DFT results

* α-SiZr, neutral Si vacancy (V_Si), 32-atom cell: DFT (PBEsol) avg. 1NN radial relaxation around the defect (+ outward, − inward) -0.015 Å, maximum displacement of a host atom from its unrelaxed position 0.082 Å
* α-Ga2O3 in R-3c, (0001) surface, 9.1 Å film: PBE+D3(BJ) calculated E_g^dir 2.622 eV [expt.: bulk Ga2O3 (α (corundum), R-3c): smallest direct gap = 5.3 eV]
* scheelite-type MoO₄Sr: DFT (PBE) E_f -2.58 eV per atom [expt.: formation enthalpy = -1561.1 kJ/mol (298 K)]
* zinc-blende InSb in F-43m, (110) surface, 6.9 Å film: DFT (LDA) (remark: doubtful: it includes the strain energy of another functional's geometry) γ_surf 0.57 J/m²
* (010) O₅TaV surface in No. 11, 9.3 Å film: r²SCAN+rVV10 ionisation energy 6.65 eV
* 1T-Se₂Ti, sheet, 3 layers: PBE+D3(BJ) mean NN distance 2.543 Å, separation of the outermost nuclei along the surface normal 14.98 Å, mean interlayer d-spacing 5.923 Å
* CoFeNi in No. 156: PET-OMat-S (machine-learned potential) bulk modulus B 168 GPa [expt.: CoFeNi (alloy, Fm-3m): bulk modulus = 177 GPa (from single-crystal sound velocities)]
* InGa3SbP3 in R3m: MACE-MPA-0 (machine-learned potential) longitudinal acoustic velocity (polycrystalline average) 4.913 km/s, polycrystalline shear wave velocity 2.695 km/s, Debye temperature (elastic) 308.4 K
* (110) LiSn surface in No. 10, 5.4 Å film: DFT (PBE) γ_surf 0.41 J/m²
* (112̄0) InNPSc surface in No. 160, 7.5 Å film: hybrid DFT (HSE06) conduction band minimum below the vacuum level 3.27 eV
* Mg3S2Te in P31m: PBE+D3(BJ) electron band mass 0.24 m_e
* InSe in No. 160, sheet, 3 layers: DFT (LDA) ionisation energy 5.70 eV
* HfZrS3Se in P3m1, Te substituting for S (site 3 of 3), 1 in 12: HSE06@PBE calculated max. energy gap near E_F 0.926 eV, calculated HOMO-LUMO gap 0.926 eV
* FeOCl-type BrNTi, sheet, 1 layer: DFT (LDA) ionisation energy 6.46 eV
* orthorhombic GeS, sheet, 3 layers: HSE06@PBE calculated E_g^dir 1.988 eV [expt.: bulk GeS (Pnma): smallest direct gap = 1.7 eV (single crystal, 20 K, photoreflectance)]
* CNNbZr in No. 123: PET-OMat-S (machine-learned potential) average volume per atom 11.9 Å³ per atom